Computed values

Compound; Symmetry; System; Method; Remark; Result; measured
NbRbCl6; R-3; at 8 GPa; PBEsol; without LO-TO splitting; top optical phonon 398 cm-1; -
ilmenite-type MnZnO3; -; -; AM05; -; largest spin moment on one atom 2.752 μB; -
Sc2SeTe; P63/mmc; -; MACE-MPA-0 (machine-learned potential); -; bulk modulus 67 GPa; -
dilithium peroxide; P42/mnm; (001) in-plane biaxial strain of -2%; HSE06; -; computed smallest direct gap 5.922 eV; unstrained LiO (P63/mmc): optical gap 3.0 eV (powder, 295 K, UV/Vis diffuse reflectance)
InAlGa2Sb4; Amm2; -; LDA; -; lowest optical phonon at the zone centre (negative if imaginary) 31.31 cm⁻¹; -
Mg2RhAl3; R-3m; -; r2SCAN; -; energy of formation -0.46 eV/atom; -
GaIn2BSb4; Pmm2; -; PET-OMAD-S (machine-learned potential); -; volume 28.2 Å³/atom; -
SnHfS2Te2; P3m1; -; mBEEF; -; density of states within about 0.2 eV of the Fermi level 0.177 states/eV per atom; -
PdPtTi2; Cmmm; -; PET-MAD-S 1.6 (machine-learned potential); -; bulk modulus 172 GPa; -
Cu2LuMg; Fm-3m; -; WC; -; energy of formation -0.18 eV/atom; -
Ti3Ge2Si4; C222; -; HSE06; -; computed band gap 0.00 eV; -
GaCo4Lu; F-43m; -; SevenNet-0 (machine-learned potential); without LO-TO splitting; top optical phonon 321 cm-1; -